Simulation summary

YCo2Zn (space group R3m, rhombohedral) by DFT (r2SCAN) => net magnetization 0.7 Bohr magnetons per atom
(101) Ru4FeGa5 surface (space group P4/mmm, tetragonal), 11.7 Å film by DFT (LDA) => net magnetization 0.1 Bohr magnetons per atom
L10 FePt (space group P4/mmm) by PBEsol+SOC => net magnetization 1.6 Bohr magnetons per atom; vs observed: net moment 1.7 μB/atom
(100) SrRuFeGe2 surface (space group I-4m2, tetragonal), 6.1 Å film by DFT-PBEsol => net magnetization 0.5 Bohr magnetons per atom
(110) Fe3PtPd2 surface (space group Pmmm, orthorhombic), 8.7 Å film by DFT-PBEsol => net magnetization 1.7 Bohr magnetons per atom
Ti2Cu3Si (space group P63/mmc, hexagonal) by HSEsol => net magnetization 0.5 Bohr magnetons per atom
CuMnBiSe3 (space group P21/m), (100) surface, 15.1 Å film by DFT (LDA) (remark: not the ground state) => net magnetization 0.8 Bohr magnetons per atom
AgCuAsO4 (space group I-4, tetragonal) by DFT (r2SCAN) => net magnetization 0.1 Bohr magnetons per atom
(0001) AmCl3 surface (space group P63/m, hexagonal), 8.2 Å film by GAM => net magnetization 1.5 Bohr magnetons per atom
MnGeS4 (space group C2/m, monoclinic), 2D sheet, 2 layers by r2SCAN+rVV10 => net magnetization 0.5 Bohr magnetons per atom
(10-10) Fe3As surface (space group P63/mmc, hexagonal), 4.3 Å film by mBEEF => net magnetization 1.9 Bohr magnetons per atom
MnNiFe6Co6 (space group Amm2, orthorhombic) by DFT-PBEsol => net magnetization 2.1 Bohr magnetons per atom
(010) Cr2Ag2SbS6 surface (space group C2/m, monoclinic), 16.1 Å film by DFT-PBEsol => net magnetization 0.5 Bohr magnetons per atom
TiMn2S6 (space group C2/m, monoclinic), 2D sheet, 1 layer by rVV10 => net magnetization 0.6 Bohr magnetons per atom
RhPtNi2 (space group P4mm), (110) surface, 3.8 Å film by DFT-PBEsol (remark: doubtful) => net magnetization 0.6 Bohr magnetons per atom
Zr3Mn2Zn (space group P4/mmm), (110) surface, 6.8 Å film by WC => net magnetization 0.5 Bohr magnetons per atom
CoNi (space group Pnma, orthorhombic) by hybrid DFT (HSE06) => net magnetization 1.3 Bohr magnetons per atom; vs observed: Co0.5Ni0.5 (alloy, fcc, Fm-3m): saturation moment per atom 1.173 μB (298 K)
MnAs2F12 (space group P-1, triclinic) by r2SCAN+rVV10 => net magnetization 0.3 Bohr magnetons per atom
brucite-type H2CoO2 by rMGGAC => net magnetization 0.6 Bohr magnetons per atom
TaCrAlC, film, in (10-10) orientation,, about 8 Å thick (on the ordered crystal's own axes), with Zr for the outermost Al by DFT-PBEsol (remark: doubtful) => net magnetization 0.2 Bohr magnetons per atom
(100) TbNi2Ge2 surface (space group I4/mmm, tetragonal), 4.0 Å film by HSE03 => net magnetization 1.3 Bohr magnetons per atom
ordered Ta0.25Nb0.75Fe3 (space group Im-3m, cubic) by OFR2 => net magnetization 0.8 Bohr magnetons per atom
Zr3VS8 (space group R-3m, rhombohedral), 2D sheet, 2 layers by rVV10 => net magnetization 0.1 Bohr magnetons per atom
KMnF3, (100) film, about 9 Å thick, with Br for the outermost F by HSE12 => net magnetization 1.0 Bohr magnetons per atom